First-principles data

compound & space group & system & method & remark & result & experiment \\
\hline
AgGaTe2 & I-42d & at 0.5 GPa & HSE06 & - & volume 30.5 Å³ per atom & AgGaTe2 (I-42d) at ambient pressure: volume = 29.51 Å³/atom (diffraction) \\
Ti2MoCo6Al3 & P4/mmm & - & LDA & - & density of states within about 0.4 eV of the Fermi level 0.822 states/eV per atom; largest spin moment on one atom 0.006 μB & - \\
CrGa2 & P6/mmm & - & r2SCAN & - & elastic constant C33 146.5 GPa; elastic constant C44 27.37 GPa; largest spin moment on one atom 3.189 μB & - \\
Sc4RuFe & I422 & at 4 GPa & HSE06 & - & bulk modulus 111 GPa & - \\
Mg2In2O5 & P63/mmc & - & r2SCAN & - & density 5.103 g/cm³; mean distance to the nearest neighbour 2.018 Å; lattice constant a 3.447 Å; lattice constant c 22.65 Å; mean distance from the In site to its first shell of neighbours 2.160 Å & - \\
GaAl4P2As3 & I-4m2 & - & HSE06 & - & elastic Debye temperature 437.0 K & - \\
Sn3SSeTe & Cm & - & MACE-MPA-0 (machine-learned potential) & - & formation energy -0.37 eV per atom & - \\
Cs2LiCrH6 & P-3m1 & on the lattice of Rb2LiCrH6 & HSE06 & - & calculated band gap 4.84 eV & - \\
Ti6W5Al & Immm & -1.5% uniaxial strain along [100] & PBEsol & - & volume 15.5 Å³ per atom & - \\
zinc-blende MgTe & - & - & BLYP & - & volume 35.8 Å³ per atom & MgTe (P63mc): volume = 33.00 Å³/atom (diffraction) \\
Hf6CN2 & P-31m & - & WC & - & density of states within about 0.2 eV of the Fermi level 0.867 states/eV per atom & - \\
CuOF & C2/m & - & r2SCAN+D3(BJ) & doubtful & volume 11.7 Å³ per atom & - \\
Bi5Sb3O14 & P-1 & - & r2SCAN0 & - & calculated smallest direct gap 3.125 eV & - \\
MoCo2Pt & I4/mmm & - & TPSS & doubtful: it includes the strain energy of another functional's geometry & formation energy 0.02 eV per atom & - \\
MnRhNiGa & Pmmm & - & LDA & - & lowest optical phonon at the zone centre (negative if imaginary) 139.7 cm⁻¹ & - \\
C8H4N2 & P21/c & - & TASK & doubtful & mean electron effective mass 3.10 electron masses & - \\